Formula  Symmetry  Case  Method  Remark  Result  lab value
NbMo2ReS8  P-6m2  +1.6% biaxial strain in the (0001) plane  PBE+D3(BJ)  -  near-Fermi-level density of states (DOS, window half-width ≈ 0.4 eV) 0.378 states/eV per atom; spin polarization P close to the Fermi level 8.58 %; highest spin moment of any atom 0.402 μ_B; strain energy E_s 5.773 meV atom⁻¹; half-trace of the in-plane stress tensor (compression negative) 3.607 GPa  -
NiO  -  ultrathin sheet  PBE  -  near-Fermi-level density of states (DOS, window half-width ≈ 0.4 eV) 0.837 states/eV per atom; spin polarization P close to the Fermi level -35.97 %; highest spin moment of any atom 0.805 μ_B  -
GeFe2O4  Fd-3m  +2.4% (110) biaxial strain  r2SCAN  -  near-Fermi-level density of states (DOS, window half-width ≈ 0.4 eV) 0.320 states/eV per atom; spin polarization P close to the Fermi level -97.84 %; highest spin moment of any atom 3.661 μ_B  GeFe2O4 (Fd-3m): ordered moment = 3 μB (for Fe, give or take 0.1, in a non-coplanar order with six propagation vectors, by neutron diffraction, on a single crystal)
TiMoN  Imma  -  optB86b-vdW  -  near-Fermi-level density of states (DOS, window half-width ≈ 0.4 eV) 0.581 states/eV per atom  -
Ni5AuZn6  Pmmm  +1% biaxial strain in the (100) plane  r2SCAN  -  near-Fermi-level density of states (DOS, window half-width ≈ 0.4 eV) 0.327 states/eV per atom  -
Zr4Co7Ge6  Im-3m  +1.6% (001) biaxial strain  LDA  -  near-Fermi-level density of states (DOS, window half-width ≈ 0.4 eV) 0.532 states/eV per atom  -
TiRu3O8  Immm  +1.6% (001) biaxial strain  PBE  -  near-Fermi-level density of states (DOS, window half-width ≈ 0.4 eV) 0.676 states/eV per atom; strain energy E_s 8.483 meV atom⁻¹; half-trace of the in-plane stress tensor (compression negative) 7.942 GPa  -
Lu2ScAl9  P-3m1  -  PBEsol  -  near-Fermi-level density of states (DOS, window half-width ≈ 0.4 eV) 0.348 states/eV per atom  -
CoRu2O4  Fd-3m  -  PBEsol  doubtful  near-Fermi-level density of states (DOS, window half-width ≈ 0.4 eV) 1.317 states/eV per atom  -
VW2MoSi8  P2/m  (010) in-plane biaxial strain of +2%, no out-of-plane cell relaxation  PBE  -  near-Fermi-level density of states (DOS, window half-width ≈ 0.4 eV) 0.270 states/eV per atom; strain energy E_s 17.36 meV atom⁻¹; half-trace of the in-plane stress tensor (compression negative) 9.826 GPa  -
Ca3Ga8  Immm  +1% (001) biaxial strain  r2SCAN  -  near-Fermi-level density of states (DOS, window half-width ≈ 0.4 eV) 0.315 states/eV per atom; strain energy E_s 1.640 meV atom⁻¹; half-trace of the in-plane stress tensor (compression negative) 1.116 GPa  -
TaMo3S7Te  Cm  -  PBEsol  -  near-Fermi-level density of states (DOS, window half-width ≈ 0.4 eV) 0.243 states/eV per atom  -